Computed values

| Formula | Space group | Case | measured | Method | Average volume per atom [Å³/atom] |
|---|---|---|---|---|---|
| Mn<sub>3</sub>PdNi<sub>4</sub> | Cmmm | - | - | GGA-PBE | 12.5 |
| Zr<sub>4</sub>WC<sub>5</sub> | R-3m | +1.5% uniaxial strain along [0001] | - | MACE-MPA-0 (machine-learned potential) | 12.6 |
| ordered BaZr<sub>0.5</sub>Ti<sub>0.5</sub>Se<sub>3</sub> | Pmm2 | - | - | PET-OMat-S (machine-learned potential) | 28.1 |
| Sn<sub>4</sub>C<sub>3</sub>Ge | R3m | +2.4% biaxial strain in the (0001) plane | - | r2SCAN+rVV10 | 19.4 |
| ordered Ge<sub>0.75</sub>Si<sub>0.25</sub>O<sub>2</sub> | R-3 | +2.4% biaxial strain in the (0001) plane | - | MACE-MPA-0 (machine-learned potential) | 8.9 |
| NbMoNi6 | P-6m2 | - | - | SevenNet-0 (machine-learned potential) | 12.1 |
| NbMo | Cmmm | at 8 GPa | - | GGA-PBE | 16.2 |
| ordered Ga<sub>0.25</sub>In<sub>0.75</sub>N | P3m1 | - | - | GGA-PBEsol | 14.5 |
| ordered InP<sub>0.8</sub>As<sub>0.2</sub> | I-4m2 | - | - | GGA-PBE | 27.1 |
| ZrNb<sub>4</sub>AlN<sub>6</sub> | P3m1 | - | - | PET-OMat-S (machine-learned potential) | 10.8 |
| Hf<sub>3</sub>Nb<sub>2</sub>N<sub>5</sub> | R-3m | at 3 GPa | - | DFT-LDA | 10.7 |
| TaZrGe₂ | Pmm2 | at 10 GPa | - | PET-MAD-S 1.6 (machine-learned potential) | 16.9 |
| ordered Mg<sub>0.5</sub>Cd<sub>0.5</sub>SnO<sub>3</sub> | R3 | - | - | MACE-MPA-0 (machine-learned potential) | 12.5 |
| MgTi<sub>2</sub>O<sub>5</sub> | Pmmn | - | MgTi2O5 (Cmcm): volume 11.37 Å³/atom (diffraction) | SevenNet-l3i5 (machine-learned potential) | 12.6 |
| InGaSe<sub>3</sub> | I4/mcm | - | - | r²SCAN | 23.9 |
| V<sub>3</sub>Co<sub>2</sub>NiSi<sub>3</sub> | P3m1 | +1.6% uniaxial strain along [1-100] | - | MACE-MPA-0 (machine-learned potential) | 13.7 |